Simulation summary

compound & space group & case & theory & remark & result & expt. \\
\hline
ScCoFeGe$_{2}$ (scandium cobalt iron germanide) & No. 119 & under biaxial strain of -2.25% in the (001) plane & DFT-LDA & - & density of states within about 0.2 eV of the Fermi level 0.765 states/eV per atom; energy relative to the unstrained cell 11.11 meV/atom; mean in-plane stress, positive in tension -5.082 GPa & - \\
intermetallic CoNiZn$_{2}$ & No. 123 & - & TM & - & density of states within about 0.2 eV of the Fermi level 0.477 states/eV per atom; mean Fermi velocity 4.450 10⁵ m/s; spin polarisation near the Fermi level -39.45 %; largest spin moment on one atom 1.301 μB & - \\
Ti$_{2}$GeO & No. 160 & - & HSE & - & density of states within about 0.2 eV of the Fermi level 0.393 states/eV per atom; mean Fermi velocity 3.892 10⁵ m/s & - \\
Mg3La & I4/mmm & - & optPBE-vdW & - & density of states within about 0.2 eV of the Fermi level 0.738 states/eV per atom & - \\
intermetallic ZrCoAl$_{5}$ & No. 123 & - & HSE & - & density of states within about 0.2 eV of the Fermi level 0.242 states/eV per atom & - \\
Mo3S4Se2 & Cm & - & rVV10 & - & density of states within about 0.2 eV of the Fermi level 0.455 states/eV per atom; shear modulus (Hill average) 25.12 GPa; Young's modulus (Hill average) 63.71 GPa; Poisson's ratio (Hill average) 0.268 & - \\
Ta$_{3}$MoZn$_{2}$C$_{2}$ (tantalum molybdenum zinc carbide) & No. 156 & - & HSE & - & density of states within about 0.2 eV of the Fermi level 0.234 states/eV per atom & - \\
Zr2Zn3Ga & Pmm2 & - & SG4 & - & density of states within about 0.2 eV of the Fermi level 0.514 states/eV per atom & - \\
InGaAsSb & No. 11 & in the InGaPSb lattice & GGA-PBEsol & - & density of states within about 0.2 eV of the Fermi level 0.381 states/eV per atom & - \\
rock-salt GaTe & Fm-3m & +0.75% biaxial strain in the (001) plane & r²SCAN & - & density of states within about 0.2 eV of the Fermi level 0.401 states/eV per atom; mean Fermi velocity 11.21 10⁵ m/s; energy relative to the unstrained cell 0.478 meV/atom; mean in-plane stress, positive in tension 0.637 GPa & - \\
CsZn2 & Imma, no. 74 & - & HSEsol+SOC & - & density of states within about 0.2 eV of the Fermi level 0.497 states/eV per atom & - \\
RhPdO$_{2}$ (rhodium palladium oxide) & No. 166 & -3% strain along [11-20], no Poisson relaxation & GGA-PBEsol & - & density of states within about 0.2 eV of the Fermi level 0.156 states/eV per atom; mean Fermi velocity 5.575 10⁵ m/s; energy relative to the unstrained cell 8.110 meV/atom; uniaxial stress, positive in tension -7.608 GPa & - \\
cubic CaFeO$_{3}$ & No. 221 & in the SrFeO$_{3}$ lattice & HSE12 & - & density of states within about 0.2 eV of the Fermi level 0.072 states/eV per atom; spin polarisation near the Fermi level 100 %; largest spin moment on one atom 3.754 μB & CaFeO3 (Pnma): ordered moment = 3.5 μB (for Fe, the larger of two Fe moments, in a spiral model, at 15 K, by neutron diffraction, on a powder) \\
FrPtF$_{6}$ (francium platinum fluoride) & No. 166 & under biaxial strain of -1% in the (0001) plane & vdW-DF-cx & - & density of states within about 0.2 eV of the Fermi level 1.602 states/eV per atom & - \\
intermetallic AgNiSn & No. 129 & - & r²SCAN & - & density of states within about 0.2 eV of the Fermi level 0.567 states/eV per atom; Drude plasma energy (mean over directions) 5.699 eV; Drude plasma energy (in the basal plane) 6.158 eV; Drude plasma energy (along c) 4.647 eV; resistivity times mean free path, ρλ (mean over directions) 9.815 10⁻¹⁶ Ω m²; resistivity times mean free path, ρλ (in the basal plane) 8.582 10⁻¹⁶ Ω m² & - \\
intermetallic TiNi$_{2}$ & No. 63 & +2% strain along [010], no Poisson relaxation & WC & doubtful: the average over energy may be far from the value at the Fermi level itself, and can even change the other way & density of states within about 0.2 eV of the Fermi level 0.913 states/eV per atom & - \\
BaMgGa3 & I-4m2 & - & vdW-DF2 & - & density of states within about 0.2 eV of the Fermi level 0.415 states/eV per atom & - \\
intermetallic HfNbCu & No. 129 & - & r²SCAN & - & density of states within about 0.2 eV of the Fermi level 0.770 states/eV per atom; shear modulus (Hill average) 58.76 GPa; Young's modulus (Hill average) 155.4 GPa; elastic constant C11 213.2 GPa; elastic constant C12 101.7 GPa; elastic constant C13 111.5 GPa & - \\
intermetallic ZrNbZn$_{6}$ & No. 123 & - & HSE & - & density of states within about 0.2 eV of the Fermi level 0.409 states/eV per atom & - \\
intermetallic TaMo$_{6}$ & No. 166 & - & r²SCAN & - & density of states within about 0.2 eV of the Fermi level 0.474 states/eV per atom & - \\
intermetallic PbSn & No. 166 & - & r2SCAN+SOC & - & density of states within about 0.2 eV of the Fermi level 0.135 states/eV per atom & - \\
SrZn$_{4}$Si$_{3}$ (strontium zinc silicide) & No. 123 & in the CaZn$_{4}$Si$_{3}$ lattice & mBEEF & - & density of states within about 0.2 eV of the Fermi level 0.182 states/eV per atom & - \\
intermetallic AlTi & No. 67 & - & mBEEF & - & density of states within about 0.2 eV of the Fermi level 0.936 states/eV per atom; mean Fermi velocity 2.510 10⁵ m/s & - \\
TaZnSi$_{2}$ (tantalum zinc silicide) & No. 123 & - & HSE & - & density of states within about 0.2 eV of the Fermi level 0.500 states/eV per atom & - \\